Computed values

Ni₂TlS₂ [I4/mmm] / r2SCAN+rVV10 / density of states within about 0.2 eV of the Fermi level: 0.881 states/eV per atom
ordered Sn₀.₂₅Ge₀.₇₅ [R3m], (112̄0) face, 4.2 Å film with H-terminated surfaces / DFT-PBEsol / theoretical band gap: 1.61 eV
orthorhombic germanium monosulfide, isolated sheet, 3-layer slab / rev-vdW-DF2 / ionization potential: 5.09 eV [measured: GeS (orthorhombic (GeS-type, Pnma)): ionisation energy 5.7 eV (photoemission)]
Ga4TeSe2S [P3m1], Ge substituting for Ga (site 2 of 4), 1 in 16 / r2SCAN+D3(BJ) / lattice constant a: 3.821 Å / lattice constant c: 16.16 Å / mean distance from the doped site to its 4 nearest neighbours: 2.484 Å / change in volume per atom: 0.784 %
WVO4 [Cmmm], (100) surface, 6.6 Å film / DFT-PBEsol (remark: not the ground state) / density of states within about 0.2 eV of the Fermi level: 0.347 states/eV per atom / spin polarisation near the Fermi level: 41.23 % / largest spin moment on one atom: 0.856 μB
hafnium silicate (HfSiO₄) [Pmn2₁] / DFT-PBEsol / energy of formation: -2.99 eV per atom [measured: HfSiO4 (hafnon (zircon structure), I41/amd): formation enthalpy -2050.6 kJ/mol (298 K, drop solution calorimetry)]
InGa₅PAs₅ [P3m1], S_{As} center (site 4 of 5), on 1 of 15 sublattice sites / DFT-PBEsol (remark: doubtful) / substitution energy: 0.17 eV
rock-salt scandium monosulfide [Fm3̄m] / DFT (LDA) / density of states within about 0.2 eV of the Fermi level: 0.543 states/eV per atom / mean Fermi velocity: 7.106 10⁵ m/s
Ga4AlP5 [R3m], (11-20) surface, 5.8 Å film / HSE03 / theoretical band gap: 0.84 eV
Bi₃Se₄ [R3̄m], isolated sheet, layer count 1 / PBE+D3(BJ) / energy of formation: -0.27 eV per atom
MgSi2 [R-3m] / DFT-PBE / theoretical band gap: 0.00 eV
ordered Sn₀.₃₇₅Si₀.₆₂₅ [Amm2] / PET-OMat-S (machine-learned potential) / volume: 25.7 Å³ per atom